Computed values

Calculations on the (110) surface of C2OSc8 in C2/m (16.8 Å film) with HSE yield a density of states within about 0.2 eV of the Fermi level of 0.747 states/eV per atom.
With DD-PBE0, we obtain for a vanadium substitutional on niobium in wolframite-type scandium orthoniobate in P2/c (25% V) a computed widest gap near the Fermi level of 4.396 eV and a computed gap between filled and empty levels of 4.396 eV. Experiment gives undoped ScNbO4 (monoclinic wolframite-type, P2/c) a band gap of 4.8 eV (powder, UV-vis diffuse reflectance).
With r2SCAN+rVV10, we obtain for a neutral oxygen self-interstitial (O_i) in Ba3O9ScTa2 in P-3m1 (30-atom cell, from the pure elements) a defect formation energy of -1.37 eV.
With WC, we obtain for PtRu2W in P4/mmm a density of states within about 0.4 eV of the Fermi level of 0.615 states/eV per atom.
With optPBE-vdW, we obtain for the (110) surface of CuIn3 in P2_1/m (7.1 Å film) (remark: doubtful) a density of states within about 0.2 eV of the Fermi level of 0.402 states/eV per atom.
Calculations on the (101) surface of AgZn4 in I4/mmm (8.2 Å film) with GAM (remark: doubtful: it includes the strain energy of another functional's geometry) yield a surface energy of 0.89 J/m².
With r2SCAN+rVV10, we obtain for HfZrGe2O8 in P-1 a hole mass (harmonic mean over directions) of 1.865 m_e.
Calculations on InTa3 in P4/mmm with DFT-LDA yield a density of states within about 0.2 eV of the Fermi level of 0.574 states/eV per atom and a mean Fermi velocity of 3.532 10⁵ m/s.
Calculations on a (100) slab of GeMgMn (about 8 Å thick) with DFT-LDA yield a density of states within about 0.2 eV of the Fermi level of 0.656 states/eV per atom, a spin polarisation near the Fermi level of 0.84 % and a largest spin moment on one atom of 2.531 μB.
Calculations on a sulfur substitutional on oxygen (S_O) (next to 4 Y) in MoO12Y6 in R-3 (1 in 36) with HSE (remark: doubtful: the cell isn't fully relaxed) yield a substitution energy of 4.55 eV.
Calculations on the (110) surface of Mn2As (dimanganese arsenide) in F-43m (7.7 Å film) with GGA-PBEsol (remark: doubtful) yield a net moment of 0.29 μB per atom.
With r²SCAN, we obtain for FeGeTa in P-62m a bulk modulus of 235 GPa.
With HSE, we obtain for Ga2P4Sr3 in C2/c a mean distance from Sr to its 6 nearest neighbours of 3.144 Å.
With r2SCAN+rVV10, we obtain for an arsenic substitutional on sulfur (As_S) (site 5 of 5) in MgS5Se3Zn7 in P3m1 (1 in 15) (remark: doubtful: it includes the strain energy of another functional's geometry) a substitution energy of 3.02 eV.
With GGA-PBEsol, we obtain for a (10-10) slab of CHf2Zn (about 8 Å thick (on the ordered crystal's own axes), with In for the outermost Zn) a density of states within about 0.2 eV of the Fermi level of 0.639 states/eV per atom.
With vdW-DF-C09, we obtain for ClI7Mo2O2 in P1 a density of states within about 0.4 eV of the Fermi level of 0.541 states/eV per atom.
With GGA-PBEsol, we obtain for Po2SSeZn4 in I-42m an energy of formation of -0.38 eV per atom.
With HSE, we obtain for a neutral tellurium monovacancy (v_Te) (next to 1 V and 2 Zr) in a sheet of Te4VZr (36-atom cell) a density of states within about 0.4 eV of the Fermi level of 0.201 states/eV per atom, a spin polarisation near the Fermi level of 16.24 % and a largest spin moment on one atom of 2.063 μB.
With HSE, we obtain for a neutral antimony-on-palladium antisite defect (Sb_Pd) (next to 3 Mg, 7 Pd and 2 Sb) in MgPd4Sb in C2/m (36-atom cell, from the pure elements) (remark: doubtful: it includes the strain energy of another functional's geometry) a defect formation energy of 0.67 eV.
With r2SCAN+D3(BJ), we obtain for a fluorine substitutional on oxygen (F_O) (2-fold site) in HgO6PdRh2 in Cmmm (1 in 18) a density of states within about 0.4 eV of the Fermi level of 0.578 states/eV per atom.
With r²SCAN, we obtain for a neutral nickel-on-antimony antisite defect (Ni_Sb) (next to 3 Ni and 1 Sb) in AuNi3Sb8 in R-3 (48-atom cell) a density of states within about 0.4 eV of the Fermi level of 0.415 states/eV per atom.
Calculations on a free-standing 2D crystal of Bi2F12Mg in P-1 (2 layers) with r2SCAN+D3(BJ) yield an electron affinity of 7.75 eV.
Calculations on the (11-20) surface of PbSnO3 in R-3 (5.5 Å film) with HSE12s+SOC yield an electron affinity of 3.19 eV.
With r2SCAN+D3(BJ), we obtain for a neutral I vacancy (4-fold site) in O2I in P21/c (24-atom cell, O-rich) (remark: doubtful) a defect formation energy of 0.92 eV.